## Sr2AlWO6 (Fm-3m)
r2SCAN+rVV10 results
magnetization M: 0.10 μ_B/atom

## BaScGe2 (Cmcm, orthorhombic)
DFT (PBEsol) results
magnetization M: 0.00 μ_B/atom

## MgMnF6 (R-3, rhombohedral)
r2SCAN+U results
remark: the magnetic order is undecided
magnetization M: 0.38 μ_B/atom

## Ag2Be7Te8 (P-4m2, tetragonal)
r2SCAN+rVV10 results
magnetization M: 0.00 μ_B/atom

## DyBi (dysprosium monobismuthide) (Fm-3m, cubic)
DFT (r2SCAN) results
remark: 4f moments left out
magnetization M: 0.00 μ_B/atom

## WBSe3 (R-3m, rhombohedral)
r2SCAN+rVV10 results
magnetization M: 0.00 μ_B/atom

## Bi3SbS6 (R-3m, rhombohedral)
r2SCAN+rVV10 results
magnetization M: 0.00 μ_B/atom

## AlO(OH) (aluminum oxide hydroxide) (R3m, rhombohedral)
DFT (r2SCAN) results
magnetization M: 0.00 μ_B/atom

## CsSnCl3 (cesium trichlorostannate) (I23, cubic)
r2SCAN+rVV10 results
magnetization M: 0.00 μ_B/atom

## ScGa7P8 (F-43m)
r2SCANh results
magnetization M: 0.00 μ_B/atom

## Zn2OSe (I-42d, tetragonal)
DFT (r2SCAN) results
magnetization M: 0.00 μ_B/atom

## MnFeCoGe (P4_2/mmc, tetragonal)
revTPSS results
magnetization M: 1.00 μ_B/atom
experiment: MnFeCoGe (quaternary Heusler, Y type, F-43m): saturation moment per atom 0.95 μB (quoted from earlier experiment)

## Na2TiTeSe2 (C2/m, monoclinic)
r2SCAN+rVV10 results
magnetization M: 0.00 μ_B/atom

## ordered Ga0.5Al0.5P (P-4m2, tetragonal)
hybrid DFT (HSE06) results
magnetization M: 0.00 μ_B/atom

## Hf2TiO6 (Pca2_1, orthorhombic)
r2SCANh results
magnetization M: 0.00 μ_B/atom

## Zn2SnGeP4 (I-4, tetragonal)
DFT (r2SCAN) results
magnetization M: 0.00 μ_B/atom

## ordered CuSe0.5S1.5 (P2_1, monoclinic)
r2SCAN+rVV10 results
magnetization M: 0.00 μ_B/atom

## ThCN (C2/m, monoclinic)
DFT (r2SCAN) results
magnetization M: 0.00 μ_B/atom

## Sr3La2O5 (I4/mmm, tetragonal)
DFT (r2SCAN) results
magnetization M: 0.00 μ_B/atom

## Cu3In (Fm-3m)
DFT (LDA) results
magnetization M: 0.00 μ_B/atom

## Rb2AuAs (Cmcm, orthorhombic)
r2SCAN+rVV10 results
magnetization M: 0.00 μ_B/atom

## PbHfV2O8 (P21/c)
r2SCAN+U results
magnetization M: 0.00 μ_B/atom

## Fe5Pd7Se8 (Pm, monoclinic)
DFT (r2SCAN) results
magnetization M: 0.00 μ_B/atom

## Li13Cr3Mn2Si10HF10 (P4/mmm, tetragonal)
DFT (r2SCAN) results
magnetization M: 0.00 μ_B/atom